hexagonal CdNaP (P63mc) / DFT-PBEsol / density: 3.675 g/cm³ / mean distance to the nearest neighbour: 2.632 Å / lattice constant a: 4.320 Å / lattice constant c: 9.304 Å / mean distance from the Cd site to its 3 nearest neighbours: 2.511 Å
orthorhombic Co2Ge (Pnma) / DFT-PBEsol / density: 9.514 g/cm³ / mean distance to the nearest neighbour: 2.343 Å / lattice constant a: 4.949 Å / lattice constant b: 3.770 Å / lattice constant c: 7.128 Å / mean distance from the Co site to its 13 nearest neighbours: 2.553 Å; vs observed: a = 5.02, b = 3.82, c = 7.26 Å (orthorhombic Co2Si-type, XRD, on the paper's own axes); Co2Ge (hexagonal, P63/mmc): density = 8.91 g/cm³
monoclinic VO4 (C2/c) / r2SCAN+D3(BJ) / density: 3.346 g/cm³ / mean distance to the nearest neighbour: 1.547 Å / lattice constant a: 10.88 Å / lattice constant b: 8.192 Å / lattice constant c: 5.577 Å / β of the conventional cell: 113.3 °
tetragonal Na2Mg3P2S (P4/mmm) / DFT-r2SCAN / density: 2.340 g/cm³ / mean distance to the nearest neighbour: 2.617 Å / lattice constant a: 3.858 Å / lattice constant c: 10.15 Å / mean distance from the Na site to its 12 nearest neighbours: 2.978 Å
trigonal In3NPAs (P3m1) / DFT (LDA) / density: 5.806 g/cm³ / mean distance to the nearest neighbour: 2.356 Å / lattice constant a: 3.941 Å / lattice constant c: 9.873 Å / mean distance from the In site to its first shell of neighbours: 2.429 Å
monoclinic TaCl5 (P21/c) / PBE+D3(BJ) / density: 3.351 g/cm³ / mean distance to the nearest neighbour: 2.292 Å / mean distance from the Ta site to its 5 nearest neighbours: 2.300 Å; vs observed: TaCl5 (phase not stated): density = 3.68 g/cm³ (monoclinic)
cubic MnVLa2S6 (Fm-3m) / DFT-PBEsol (remark: not the ground state) / density: 4.989 g/cm³ / mean distance to the nearest neighbour: 2.471 Å / lattice constant a: 9.153 Å / mean distance from the V site to its 6 nearest neighbours: 2.299 Å
tetragonal ZnCdCu2O4 (P4/mmm) / DFT-PBE / density: 6.989 g/cm³ / mean distance to the nearest neighbour: 2.218 Å / lattice constant a: 4.445 Å / lattice constant c: 4.436 Å / mean distance from the Cu site to its 6 nearest neighbours: 2.221 Å
Ba2Sb (I4/mmm) / DFT-PBEsol / density: 5.364 g/cm³ / mean distance to the nearest neighbour: 3.518 Å / lattice constant a: 5.114 Å / lattice constant c: 18.77 Å / mean distance from the Ba site to its first shell of neighbours: 3.627 Å; vs observed: density = 5.23 g/cm³ (La2Sb type, X-ray diffraction), a = 5.22, c = 18.46 Å (La2Sb type, X-ray diffraction)
face-centered cubic W / DFT-PBEsol / density: 19.11 g/cm³ / mean distance to the nearest neighbour: 2.827 Å / lattice constant a: 3.998 Å / mean distance from the W site to its 12 nearest neighbours: 2.827 Å; vs observed: W (cubic, Im-3m): density = 19.3 g/cm³; W (γ (fcc, A1), Fm-3m): a = 4.13 Å (film, 298 K)
hexagonal IrScSb (P-62m) / DFT-PBEsol / density: 10.68 g/cm³ / mean distance to the nearest neighbour: 2.721 Å / lattice constant a: 6.756 Å / lattice constant c: 4.237 Å / mean distance from the Sb site to its 9 nearest neighbours: 2.797 Å
monoclinic Ag3Na3Au2Se4 (Cm) / DFT-PBE / density: 5.652 g/cm³ / mean distance to the nearest neighbour: 2.627 Å / lattice constant a: 16.04 Å / lattice constant b: 4.680 Å / lattice constant c: 8.688 Å / β of the conventional cell: 96.82 °
orthorhombic LaSi (Cmcm) / DFT-r2SCAN / density: 5.355 g/cm³ / mean distance to the nearest neighbour: 2.833 Å / lattice constant a: 4.596 Å / lattice constant b: 11.29 Å / lattice constant c: 3.990 Å / mean distance from the La site to its 7 nearest neighbours: 3.212 Å; vs observed: LaSi (Pnma): density = 5.43 g/cm³ (X-ray)
tetragonal TiSnPb2O6 (P4mm) / DFT-PBEsol / density: 8.626 g/cm³ / mean distance to the nearest neighbour: 2.079 Å / lattice constant a: 3.992 Å / lattice constant c: 8.176 Å / mean distance from the Sn site to its 5 nearest neighbours: 2.023 Å
cubic TiZrCa2O6 (Fm-3m) / DFT-PBEsol / density: 4.189 g/cm³ / mean distance to the nearest neighbour: 2.116 Å / lattice constant a: 7.936 Å / shortest distance from Ti to another atom: 1.929 Å
cubic Hf2SrBaO6 (Fm-3m), -3% biaxial strain in the (001) plane / DFT-PBEsol / density: 8.340 g/cm³ / mean distance to the nearest neighbour: 2.190 Å / shortest distance from Sr to its first shell of neighbours: 2.836 Å / longest distance from Sr to its first shell of neighbours: 2.902 Å / strain normal to the (001) plane: 1.486 %
trigonal Sn2HfO6 (P-3m1) / DFT-PBE / density: 8.441 g/cm³ / mean distance to the nearest neighbour: 2.197 Å / lattice constant a: 3.564 Å / mean distance from the Sn site to its 8 nearest neighbours: 2.221 Å
ε-GaTe / rev-vdW-DF2 / density: 5.340 g/cm³ / mean distance to the nearest neighbour: 2.572 Å / lattice constant a: 4.110 Å / lattice constant c: 16.78 Å / shortest distance from Ga to another atom: 2.450 Å; vs observed: GaTe (monoclinic, C2/m): density = 5.44 g/cm³
rhombohedral ZnGaScO4 (R3m) / DFT-PBE / density: 4.946 g/cm³ / mean distance to the nearest neighbour: 1.990 Å / lattice constant a: 3.312 Å / lattice constant c: 25.87 Å / mean distance from the Sc site to its 6 nearest neighbours: 2.161 Å
InGaAl2Sb4 (P-42m) / DFT-PBE / density: 4.760 g/cm³ / mean distance to the nearest neighbour: 2.725 Å / lattice constant a: 6.330 Å / lattice constant c: 6.317 Å / mean distance from the Sb site to its 4 nearest neighbours: 2.740 Å
Ru6GeSn (R-3m) / DFT-PBEsol / density: 11.50 g/cm³ / mean distance to the nearest neighbour: 2.527 Å / lattice constant a: 4.294 Å / lattice constant c: 21.64 Å / mean distance from the Sn site to its 8 nearest neighbours: 2.788 Å
Y2Mn2O7 (Fd-3m), +0.75% biaxial strain in the (001) plane / DFT-PBEsol / density: 5.497 g/cm³ / mean distance to the nearest neighbour: 1.973 Å / shortest distance from Y to its first shell of neighbours: 2.140 Å / longest distance from Y to its first shell of neighbours: 2.140 Å / strain normal to the (001) plane: -0.577 %
tetragonal TlCu2S2 (I4/mmm) / DFT-PBEsol / density: 7.183 g/cm³ / mean distance to the nearest neighbour: 2.508 Å / lattice constant a: 3.700 Å / lattice constant c: 13.36 Å / mean distance from the S site to its 4 nearest neighbours: 2.320 Å; vs observed: a = 3.777, c = 13.379 Å (diffraction)
Mg2CdZnSe4 (P4mm) / DFT-PBEsol / density: 5.519 g/cm³ / mean distance to the nearest neighbour: 2.683 Å / lattice constant a: 3.863 Å / lattice constant c: 10.93 Å / mean distance from the Se site to its 6 nearest neighbours: 2.732 Å